How well do first-principles methods describe C12H8O4S4 (C2221)?

Volume: calculated: r2SCAN+D3(BJ) 10.73 Å³/atom; rVV10 10.78 Å³/atom; r2SCAN+D3(BJ)-ATM 10.86 Å³/atom; SevenNet-l3i5+D3(BJ) (machine-learned potential) 10.6 Å³/atom | measured: 11.22 Å³/atom (293 K, diffraction)